DFT results

rhombohedral hafnium(IV) selenide (R-3m, No. 166), ultrathin sheet, N = 2 layers by r2SCAN+D3(BJ) → ionization potential 5.87 eV
Te2Se, ultrathin sheet by hybrid DFT (HSE06) (remark: doubtful) → ionization potential 6.02 eV
rhombohedral trimagnesium dinitride(11-20) slab (R-3c, No. 167), 10.8 Å thin film by hybrid DFT (HSE06) → ionization potential 3.29 eV
rhombohedral vanadium(IV) selenide (R3m, No. 160), ultrathin sheet, N = 2 layers by r2SCAN+D3(BJ) (remark: doubtful) → ionization potential 5.53 eV
HfTiS4, sheet by DFT (PBEsol) → ionization potential 5.98 eV
AgBS2, (001) film, about 9 Å thick (on the ordered crystal's own axes) by HSE12 → ionization potential 6.84 eV
Sr2GeO4 (Fddd), (010) surface, 13.0 Å film by optB86b-vdW → ionization potential 5.38 eV
tetragonal U2SbN2(101) slab (I4/mmm, No. 139), 7.3 Å thin film by HISS → ionization potential 2.53 eV
GeSi3 (I-42d), (110) surface, 3.9 Å film, hydrogen-capped by hybrid DFT (HSE06) → ionization potential 5.46 eV
trigonal Th2N2Se(11-20) slab (P-3m1, No. 164), 4.0 Å thin film by DFT (PBEsol) → ionization potential 4.07 eV
trigonal AgLaCs2I6(10-10) slab (P-3m1, No. 164), 14.5 Å thin film by PBEsol+D3 → ionization potential 4.87 eV
hexagonal yttrium selenide fluoride(11-20) slab (P63/mmc, No. 194), 9.9 Å thin film by r2SCAN+SOC → ionization potential 6.44 eV
InScS2, (11-20)-cut slab, approximately 7 Å thick, indexed in the unit cell of the ordered structure by DFT (LDA) → ionization potential 5.28 eV
tetragonal CdPb4S5(001) slab (I4/m, No. 87), 8.8 Å thin film by MS-PBEl → ionization potential 4.59 eV
BaCuAs (P213), (001) surface, 6.6 Å film by AM05 → ionization potential 2.31 eV
CaRbCsCl4, (100)-cut slab, thickness ≈ 8 Å, Cd substituted for the outermost Ca by DFT (PBEsol) → ionization potential 5.99 eV
orthorhombic VLuO3(001) slab (Pnma, No. 62), 5.1 Å thin film by hybrid DFT (HSE06) → ionization potential 5.07 eV
tetragonal GaZn2AgO4(100) slab (I-42m, No. 121), 4.8 Å thin film by DFT (r2SCAN) → ionization potential 6.74 eV
KAsF6 (C2/m), (001) surface, 16.8 Å film by DFT (LDA) → ionization potential 9.83 eV
monoclinic bismuth orthotantalate(010) slab (Cm, No. 8), 3.9 Å thin film by TM → ionization potential 6.67 eV
monoclinic VRbCl6(010) slab (C2/m, No. 12), 17.2 Å thin film by DFT (PBEsol) → ionization potential 7.13 eV
tetragonal cadmium(II) selenide(100) slab (P42/mnm, No. 136), 11.1 Å thin film by DFT (r2SCAN) → ionization potential 6.03 eV [expt.: CdSe (P63mc): ionisation energy = 6.6 eV (photoemission threshold)]
BiYO2I2, Br-on-I substitution (Br(I)) (next to 1 Bi, 4 I, 4 O and 4 Y) in a sheet, on 1 of 8 sublattice sites by WC (remark: doubtful) → ionization potential 6.04 eV
orthorhombic lithium superoxide(001) slab (Pbca, No. 61), 11.0 Å thin film by TASK → ionization potential 4.98 eV